With GLLB-SC, we obtain for an ultrathin sheet of Mo1 S4 W1 (in-plane ε_xx = ε_yy = -0.5%) a CBM effective mass of 0.38 m_0.

With rigid-ion Morse (force field), we obtain for Ge3 O8 Si1 [C2/m] (+2.25% [100] uniaxial strain) a volume per atom of 9.2 Å³ per atom.

Experiment gives unstrained LiNi0.5Mn1.5O4 (cation-ordered cubic spinel, P4332) a saturation moment per atom of 0.4571 μB (powder, 2 K, VSM magnetization isotherm). With HSE06 hybrid DFT, we obtain for Li2 Mn3 Ni1 O8 [R-3m] ((0001) in-plane biaxial strain of +1%) (remark: not the ground state) a magnetic moment of 0.79 Bohr magnetons per atom.

Calculations on Al1 In1 O6 Sc2 [R3] (at a pressure of 6 GPa) with r2SCAN meta-GGA yield a length of lattice vector a of 5.195 Å, a lattice parameter c of 13.81 Å, a theoretical density of 5.056 g/cm³, a mean nearest-neighbour distance of 1.959 Å, a smallest first-neighbour distance of oxygen of 1.888 Å and a maximum first-shell bond length around oxygen of 2.258 Å.

Calculations on B2 S3 [R-3c] with vdW-DF yield a directionally averaged hole effective mass (harmonic mean) of 0.740 m_0.

Calculations on Hf1 Pt1 Si1 [Pnma] (+3% [001] uniaxial strain) with DFT (PBEsol) yield a maximum first-shell bond length around silicon of 2.823 Å and a mean transverse normal strain of -0.852 %.

Calculations on InAlO3 [Pm-3m] with DFT (PBEsol) yield a volume per atom of 9.9 Å³ per atom.

Calculations on Li1 Ni1 O6 Sn2 [C2/c] with PBE+U yield a largest local magnetic moment (spin contribution) of 1.520 Bohr magnetons.

Calculations on Ag2 F6 Si1 [Fm-3m] with SevenNet-0 (machine-learned potential) yield a K_0 of 24 GPa.

Calculations on Hf1 S2 [P63/mmc] with PBE+D3(BJ) yield a volume per atom of 21.4 Å³ per atom.

Calculations on Al1 Ga1 N2 [R3m] (constrained to the InAlN2 lattice) with PET-OMAD-S (machine-learned potential) yield a single-crystal elastic constant C44 of 80.19 GPa, a ν_H of 0.110, a longitudinal sound velocity v_l (polycrystalline) of 7.216 km/s, an aggregate shear-wave velocity V_S of 4.778 km/s and a θ_D^el of 663.5 K.

With EAM (force field), we obtain for C15 TiCo2 [Fd-3m] (-1.5% [001] uniaxial strain) an E_strained − E_unstrained of 1.386 meV/atom and a uniaxial stress (+ tensile, − compressive) of -2.187 GPa.